{"formula": "Fe15Co", "sg": "Pm-3m", "xc": "EAM (force field)", "mean atomic volume [Å3/atom]": 12}
{"formula": "Sb2Te3", "sg": "R-3m", "case": "-1% biaxial strain in the (0001) plane", "xc": "r²SCAN+D4", "mean atomic volume [Å3/atom]": 33, "observed": "unstrained Sb2Te3 (R-3m): volume 31.24 Å³/atom (diffraction)"}
{"formula": "CdMnS2", "sg": "Cm", "case": "under uniaxial strain of +1.2% in the [100] direction", "xc": "DFT-LDA", "mean atomic volume [Å3/atom]": 22}
{"formula": "Pt2Ga3", "sg": "P-3m1", "xc": "GGA-PBEsol", "mean atomic volume [Å3/atom]": 16, "observed": "volume 15.95 Å³/atom (diffraction)"}